Calculated properties

DFT (r2SCAN) gives ordered Ga0.4Al0.6Sb (Imm2, no. 44) a crystallographic density Dx of 4.699 g/cc, a ⟨dNN⟩ of 2.665 Å, a cell length a of 4.364 Å, a cell length b of 21.80 Å, a lattice constant c of 6.159 Å and a mean Sb-site bond distance (CN = 4) of 2.670 Å. DFT-PBEsol gives Fe5SiAs (P4/mmm) a crystallographic density Dx of 7.631 g/cc, a ⟨dNN⟩ of 2.381 Å, a cell length a of 3.699 Å, a lattice constant c of 6.079 Å and an average first-shell bond length around the Fe site of 2.488 Å. DFT (r2SCAN) gives Ag5AuO4 (C2/m, no. 12) a crystallographic density Dx of 8.037 g/cc, a ⟨dNN⟩ of 2.019 Å, a cell length a of 9.467 Å, a cell length b of 6.429 Å, a lattice constant c of 6.154 Å and a conventional unit-cell parameter β of 118.0 deg. DFT (r2SCAN) gives NiSn2 (Fm-3m, no. 225) a crystallographic density Dx of 8.167 g/cc, a ⟨dNN⟩ of 2.694 Å, a cell length a of 6.222 Å and a mean Ni-site bond distance (CN = 8) of 2.694 Å. DFT-PBEsol gives BeHg2O3 (Imm2, no. 44) a crystallographic density Dx of 9.914 g/cc, a ⟨dNN⟩ of 1.845 Å, a cell length a of 3.052 Å, a cell length b of 9.891 Å, a lattice constant c of 5.085 Å and a mean Hg-site bond distance (CN = 4) of 2.261 Å. DFT (r2SCAN) predicts that TiTaCo2Ge2 (P4mm, no. 99) has a crystallographic density Dx of 9.811 g/cc, a ⟨dNN⟩ of 2.468 Å, a cell length a of 3.670 Å, a lattice constant c of 6.182 Å and a mean Co-site bond distance (CN = 8) of 2.491 Å. DFT (r2SCAN) predicts that ZrV2NbN4 (P4/mmm, no. 123) (remark: not the ground state) has a crystallographic density Dx of 6.768 g/cc, a ⟨dNN⟩ of 2.155 Å, a cell length a of 3.099 Å, a lattice constant c of 8.741 Å and a mean V-site bond distance (CN = 6) of 2.189 Å. DFT-PBEsol gives Co2Cu5Ni (P2/m, no. 10) a crystallographic density Dx of 9.379 g/cc, a ⟨dNN⟩ of 2.475 Å, a cell length a of 4.294 Å, a cell length b of 2.478 Å, a lattice constant c of 8.350 Å and a conventional unit-cell parameter β of 99.97 deg. DFT-PBEsol predicts that AuGa7 (Fm-3m, no. 225) has a crystallographic density Dx of 8.175 g/cc, a ⟨dNN⟩ of 2.908 Å, a cell length a of 8.226 Å and a mean Au-site bond distance (CN = 12) of 2.908 Å. DFT (r2SCAN) predicts that Ta3Rh (Fm-3m, no. 225) has a crystallographic density Dx of 16.07 g/cc, a ⟨dNN⟩ of 2.788 Å, a cell length a of 6.438 Å and a mean Ta-site bond distance (CN = 8) of 2.788 Å. DFT (r2SCAN) predicts that Hf2TaSi6 (C222) has a crystallographic density Dx of 8.465 g/cc, a ⟨dNN⟩ of 2.619 Å, a cell length a of 4.859 Å, a cell length b of 8.472 Å, a lattice constant c of 6.733 Å and a mean Ta-site bond distance (CN = 10) of 2.747 Å. hybrid DFT (HSE06) predicts that SnSiO4 (P63) has a crystallographic density Dx of 2.991 g/cc, a ⟨dNN⟩ of 1.663 Å, a cell length a of 5.374 Å, a lattice constant c of 9.357 Å, an average distance d_avg from Si to the 4 nearest atoms of 1.617 Å and an average distance d_avg from Sn to the 4 nearest atoms of 1.916 Å. DFT (r2SCAN) gives TaHfW4Mo2 (P-4m2, no. 115) a crystallographic density Dx of 16.20 g/cc, a ⟨dNN⟩ of 2.770 Å, a cell length a of 4.532 Å, a lattice constant c of 6.419 Å and a mean Hf-site bond distance (CN = 8) of 2.789 Å. DFT (r2SCAN) predicts that NbWRuCu (Pmm2) has a crystallographic density Dx of 12.45 g/cc, a ⟨dNN⟩ of 2.690 Å, a cell length a of 2.838 Å, a cell length b of 4.409 Å, a lattice constant c of 4.704 Å and a mean Ru-site bond distance (CN = 12) of 2.748 Å. DFT (r2SCAN) predicts that AlSi (P2_1/m, no. 11) has a crystallographic density Dx of 2.806 g/cc, a ⟨dNN⟩ of 2.541 Å, a cell length a of 3.861 Å, a cell length b of 3.448 Å, a lattice constant c of 5.179 Å and a conventional unit-cell parameter β of 109.0 deg. DFT (r2SCAN) predicts that VZrTa2Ge2 (I4mm, no. 107) has a crystallographic density Dx of 10.28 g/cc, a ⟨dNN⟩ of 2.696 Å, a cell length a of 3.824 Å, a lattice constant c of 14.35 Å and a mean V-site bond distance (CN = 5) of 2.739 Å. DFT (r2SCAN) gives NaRhF6 (R-3, no. 148) a crystallographic density Dx of 3.547 g/cc and a ⟨dNN⟩ of 1.919 Å. DFT (r2SCAN) predicts that Na2LiInBr4Cl2 (P1, no. 1) has a crystallographic density Dx of 3.303 g/cc, a ⟨dNN⟩ of 2.636 Å, a cell length a of 6.850 Å, a cell length b of 6.854 Å, a lattice constant c of 7.817 Å and an average distance d_avg from Br to the 4 nearest atoms of 2.860 Å. rVV10 predicts that Pb2NiF6 (P-3, no. 147) has a crystallographic density Dx of 7.811 g/cc, a ⟨dNN⟩ of 2.160 Å, a cell length a of 5.851 Å, a lattice constant c of 4.210 Å and a mean Pb-site bond distance (CN = 9) of 2.638 Å. DFT (r2SCAN) predicts that Yb4AgPt3Sb4 (P-43m, no. 215) has a crystallographic density Dx of 10.76 g/cc, a ⟨dNN⟩ of 2.852 Å, a cell length a of 6.611 Å, an average distance d_avg from Pt to the 8 nearest atoms of 2.850 Å and an average distance d_avg from Ag to the 8 nearest atoms of 2.902 Å. Measurements on CaAu2 (Imma) find a = 4.6, b = 7.085, c = 8.055 Å (diffraction, on the paper's own axes). DFT (r2SCAN) predicts that CaAu2 (Imma, no. 74) has a crystallographic density Dx of 10.74 g/cc, a ⟨dNN⟩ of 2.869 Å, a cell length a of 4.622 Å, a cell length b of 7.076 Å and a mean Au-site bond distance (CN = 4) of 2.786 Å. r2SCAN+rVV10 gives SnTiS2Se2 (P3m1) a crystallographic density Dx of 4.684 g/cc, a ⟨dNN⟩ of 2.545 Å, a cell length a of 3.625 Å, a lattice constant c of 24.21 Å and a mean Ti-site bond distance (CN = 6) of 2.520 Å. DFT (r2SCAN) predicts that HfZrZn2Cu2Al2 (P-4m2, no. 115) has a crystallographic density Dx of 7.825 g/cc, a ⟨dNN⟩ of 2.702 Å, a cell length a of 4.428 Å, a lattice constant c of 6.293 Å and a mean Zn-site bond distance (CN = 8) of 2.716 Å. r2SCAN+D3(BJ) gives Hg3Ga3S3Te2Se (P31m, no. 157) a crystallographic density Dx of 6.832 g/cc, a ⟨dNN⟩ of 2.517 Å, a cell length a of 6.157 Å, a lattice constant c of 9.188 Å and a mean Hg-site bond distance (CN = 4) of 2.829 Å. DFT (r2SCAN) predicts that TiSiTa2C4 (P2/m, no. 10) has a crystallographic density Dx of 9.847 g/cc, a ⟨dNN⟩ of 2.131 Å, a cell length a of 5.340 Å, a cell length b of 3.040 Å, a lattice constant c of 5.372 Å and a conventional unit-cell parameter β of 110.0 deg. DFT (r2SCAN) gives ordered Hf0.5Ti1.5Ge (I4mm, no. 107) a crystallographic density Dx of 7.630 g/cc, a ⟨dNN⟩ of 2.687 Å, a cell length a of 3.735 Å, a lattice constant c of 14.59 Å and a mean Hf-site bond distance (CN = 5) of 2.719 Å. DFT (r2SCAN) gives Rh2CdSn3 (Fmmm, no. 69) a crystallographic density Dx of 8.821 g/cc, a ⟨dNN⟩ of 2.732 Å, a cell length a of 6.236 Å, a cell length b of 8.874 Å, a lattice constant c of 9.177 Å and a mean Sn-site bond distance (CN = 10) of 2.993 Å. DFT (r2SCAN) predicts that YNiCdSi2 (I-4m2, no. 119) has a crystallographic density Dx of 6.105 g/cc, a ⟨dNN⟩ of 2.543 Å, a cell length a of 4.039 Å, a lattice constant c of 10.54 Å and a mean Cd-site bond distance (CN = 4) of 2.503 Å. DFT (r2SCAN) predicts that Th4N4Br3Cl (I4mm, no. 107) has a crystallographic density Dx of 8.171 g/cc, a ⟨dNN⟩ of 2.668 Å, a cell length a of 5.780 Å, a lattice constant c of 15.32 Å, an average distance d_avg from Cl to the 13 nearest atoms of 3.441 Å and an average distance d_avg from Br to the 13 nearest atoms of 3.477 Å. DFT (r2SCAN) gives Pt4Ni3PdSi4 (I-42m) a crystallographic density Dx of 12.38 g/cc, a ⟨dNN⟩ of 2.327 Å, a cell length a of 5.096 Å, a lattice constant c of 12.14 Å, an average distance d_avg from Ni to the 12 nearest atoms of 2.578 Å and an average distance d_avg from Pd to the 12 nearest atoms of 2.613 Å. DFT (r2SCAN) predicts that PbPtS2Se2 (Imm2, no. 44) has a crystallographic density Dx of 6.754 g/cc, a ⟨dNN⟩ of 2.493 Å, a cell length a of 7.326 Å, a cell length b of 7.874 Å, a lattice constant c of 10.64 Å and a mean Pb-site bond distance (CN = 6) of 2.752 Å. DFT (r2SCAN) gives Cu8Ag (I4/mmm) a crystallographic density Dx of 9.392 g/cc, a ⟨dNN⟩ of 2.503 Å, a cell length a of 7.747 Å, a lattice constant c of 3.631 Å and a mean Ag-site bond distance (CN = 12) of 2.625 Å.